4H-germanium (space group P63/mmc, no. 194), strained +4.5% in shear between [11-20] and [1-100] | GGA-PBEsol | theoretical energy band gap 0.0 eV
cubic CoCu7 (space group Fm-3m, no. 225) | r²SCAN (remark: not the ground state) | net magnetic moment μ 0.2 μ_B/atom
CH3Cl3Sn (space group Pnma), at 3 GPa | r2SCAN+D3(BJ) (remark: doubtful) | hole effective mass (harmonic mean over directions) 1.182 m_0
monoclinic RePdO4 (space group P21/c, no. 14) | GGA-PBEsol | density of states N(E) averaged over approximately E_F ± 0.4 eV 0.448 states/eV per atom
tetragonal KAg2PS4 (space group I-42m, no. 121) | HSE06@PBE | theoretical energy band gap 2.4 eV [experimental value: band gap 2.92 eV (powder, optical absorption edge)]
tetragonal Sr2Ca2Bi2Se (space group I4/mmm, no. 139), P = 1 GPa | PET-OMAD-S (machine-learned potential) | cell volume per atom 34 Å^3/atom
rhombohedral Mg2Hg2SeTe3 (space group R3m, no. 160) | r²SCAN | ρ 5.739 g cm⁻³ | mean NN distance 2.731 Å | lattice parameter a 4.555 Å | unit-cell edge length c 44.04 Å | ⟨d_NN⟩ (Mg site, 4-fold coordination) 2.756 Å
orthorhombic RhAlCu2 (space group Pmm2, no. 25) | optPBE-vdW | cell volume per atom 13 Å^3/atom